Computed values

Crystal, Space group, Method, Cell volume per atom [Å3/atom], measured
SrNb2O6, Pnma, DFT (r2SCAN), 13.2, SrNb2O6 (P21/c): volume = 13.18 Å³/atom (diffraction)
Cd2ZnSe2S, Imm2, DFT (r2SCAN), 25.4, -
NbTe5, P21/m, r2SCAN+D4, 32.6, -
In3O4, "Fd-3m, no. 227", DFT (r2SCAN), 14.2, -
Ag2BaGeS4, "I-42m, no. 121", hybrid DFT (HSE06), 23.9, volume = 23.36 Å³/atom (diffraction)
As3LaTh2, "C2/m, no. 12", r2SCAN+rVV10, 27.6, -
Ag3P2S8Y, "C2/c, no. 15", r2SCAN+rVV10, 21.7, -
Sb2SeY3, "Immm, no. 71", r2SCAN+rVV10, 27.6, -
GeIrPr, "Pnma, no. 62", DFT (r2SCAN), 20.2, -
Ag8Ga7LuMg16Te32, "I-42m, no. 121", HSEsol, 31.7, -
Al5Co, "I4/mcm, no. 140", r2SCAN+rVV10, 15.2, -
NiSrZn, "C2/m, no. 12", DFT (r2SCAN), 21.5, -